DFT (PBEsol) run on monoclinic Pb3HgTe4 [C2/c], P1 order with 42% unlike pairs finished: energy relative to the C2/m order = -0.929 meV/atom
HSE06 hybrid DFT run on trigonal Hf2C [P-3m1] finished: volume = 17 Å³ per atom
r2SCAN+rVV10 run on Zr5Se8Te2 [P3m1] finished: density = 5.559 g/cm³, mean distance to the nearest neighbour = 2.721 Å, lattice constant a = 3.827 Å, lattice constant c = 31.64 Å, mean distance from the Zr site to its 6 nearest neighbours = 2.737 Å
MACE-MPA-0+D3(BJ) (machine-learned potential) run on orthorhombic lanthanum lutetium oxide finished: formation energy = -3.8 eV per atom
r2SCAN meta-GGA run on tetragonal Mg5CuIn [P4/mmm] finished: density of states within about 0.2 eV of the Fermi level = 0.300 states/eV per atom
MACE-MPA-0 (machine-learned potential) run on orthorhombic NaCuSe [Cmme], +1% biaxial strain in the (001) plane (remark: doubtful: it relaxed to a cell whose proportions differ from the given one's by over 8%) finished: volume = 25 Å³ per atom [experimental value: unstrained NaCuSe (P4/nmm): volume = 19.11 Å³/atom (diffraction)]
r2SCAN meta-GGA run on hexagonal Mg7Zn [P-6m2], +1% uniaxial strain along [1-100] (remark: doubtful) finished: density of states within about 0.2 eV of the Fermi level = 0.287 states/eV per atom
DFT (PBEsol) run on orthorhombic Ti2ZrTaW4Si4 [Amm2], on the lattice of Hf2ZrTaW4Si4 finished: density of states within about 0.4 eV of the Fermi level = 0.736 states/eV per atom, shear modulus (Hill average) = 104.8 GPa, Young's modulus (Hill average) = 264.8 GPa, Poisson's ratio (Hill average) = 0.263, longitudinal speed of sound in a polycrystal = 5.514 km/s, transverse speed of sound in a polycrystal = 3.127 km/s